Calculated properties

ordered Ga1.5Al0.5O3 (R3, rhombohedral) was studied in DFT (PBE), where its cell length a equals 5.001 Å and its c-axis lattice parameter equals 13.50 Å. Within DFT (PBE), Zn substituting for Ru in Ru (Fm-3m) (1 in 27) is found to have a cell length a of 3.810 Å, a mean distance between the dopant and its 12 nearest neighbours of 2.741 Å and a relative change in volume per atom of 0.181 %. Within DFT (PBE), an Al-on-Ni substitution in CoNiPdPt (Pmmm, orthorhombic) (Al doping level: 12.5%) is found to have a cell length a of 3.625 Å, a cell parameter along the b axis of 3.834 Å, a c-axis lattice parameter of 3.876 Å, a mean distance between the dopant and its 12 nearest neighbours of 2.691 Å and a relative change in volume per atom of 0.537 %. An In-on-Zn substitution in PtY2Zn (P4/mmm, tetragonal) (1-in-8 replacement) was studied in DFT (PBE), where its cell length a equals 3.563 Å, its c-axis lattice parameter equals 7.059 Å, its mean distance between the dopant and its 14 nearest neighbours equals 3.334 Å and its relative change in volume per atom equals 1.202 %. A Zr-on-vanadium substitution in tetragonal lanthanum orthovanadate (I4_1/amd, tetragonal) (1-in-6 replacement) was studied in DFT (PBE), where its cell length a equals 7.535 Å, its c-axis lattice parameter equals 6.680 Å, its mean distance between the dopant and its 4 nearest neighbours equals 1.962 Å and its relative change in volume per atom equals 2.196 %. Within DFT (PBE), a C-on-N substitution (site 2 of 4) in ordered AlTa0.5Nb0.5N2O (P1, triclinic) (C doping level: 25%) is found to have a cell length a of 5.590 Å, a cell parameter along the b axis of 5.834 Å, a c-axis lattice parameter of 5.871 Å, a mean distance between the dopant and its 3 nearest neighbours of 1.991 Å and a relative change in volume per atom of 3.921 %. Measurements on GeTe (R3m) find a = 4.156, c = 10.663 Å (rhombohedral) and a density of 6.14 g/cm³. rhombohedral germanium(II) telluride was studied in DFT (PBEsol), where its cell length a equals 4.163 Å, its c-axis lattice parameter equals 10.41 Å, its crystal density equals 6.382 g/cc, its average nearest-neighbor distance equals 2.839 Å and its average distance from Ge to its 6 nearest neighbors equals 2.970 Å. Measurements on GeMn3 (P63/mmc) find a = 5.36, c = 4.32 Å (hexagonal DO19). GeMn3 (P6_3/mmc, hexagonal) was studied in DFT (PBEsol), where its cell length a equals 5.087 Å and its c-axis lattice parameter equals 4.104 Å.